First-principles data

Formula  Symmetry  Case  Method  Remark  Result  observed
AsBe₂Cs₃S₂  C2/m  (001) surface plane  r²SCAN+rVV10  -  semilocal ionisation energy 1.67 eV; semilocal electron affinity -0.47 eV  -
La₄O₁₂Ti₃  P1̄  -  r2SCAN  -  volume 12.8 Å³/atom  La4O12Ti3 (R-3): volume 12.33 Å³/atom (diffraction)
B₅Hf₃Rh  Cmcm  -  r2SCAN  the magnetic order is undecided  magnetic moment 0.04 μB/atom  -
Cs2VSbSeS4  Pnma  -  r²SCAN+rVV10  -  magnetic moment 0.00 μB/atom  -
CoLiMnO₄  P4₁22  -  r²SCANh  the magnetic order is undecided  magnetic moment 0.43 μB/atom  -
Y2Ni2O7  Fd-3m  (110) surface, no spin  r²SCAN+U  -  work function 3.62 eV  -
SnTa₂  P4/nmm  -  r²SCAN+rVV10  -  formation energy -0.01 eV/atom  -
AlAs₃In₂  Pmn2₁  (010) surface plane  the study of adsorption in HSE06+D4 (starting from r²SCAN+rVV10's structures)  -  adsorption energy of O by HSE06+D4 1.56 eV; adsorption energy of S by HSE06+D4 -0.06 eV; adsorption energy of O less that of S by HSE06+D4 1.62 eV  -